DFT results

Crystal	Space group	Theory	Atomic volume [Å³/atom]	measured
Ca₂AuSi	P2₁/m	DFT-r2SCAN	25	-
Cs3MnCl6	I4/mmm	r2SCAN+U+rVV10	35	-
Fr₂CuAsCl₆	Fm-3m	r2SCAN+rVV10	26	-
Zr2TiC2	C2/m	DFT-r2SCAN	15	-
NaInGeS₄	Cmcm	r2SCAN+rVV10	24	-
Ti₂CuGa₂	P4/mbm	DFT-r2SCAN	15	-
K₃Sr₂UO₆	C2/m	r2SCAN+U	18	-
SrPt₃Ge	P4/nmm	DFT-r2SCAN	19	-
K₃Zn₂SnF₉	P-3m1	DFT-r2SCAN	15	-
BiP₂O₆	Cmcm	DFT-r2SCAN	15	-
InBrF₂	C2/m	r2SCAN+rVV10	21	-
YPO₄	Cmcm	DFT-r2SCAN	12	YPO4 (I41/amd): volume 11.94 Å³/atom (diffraction)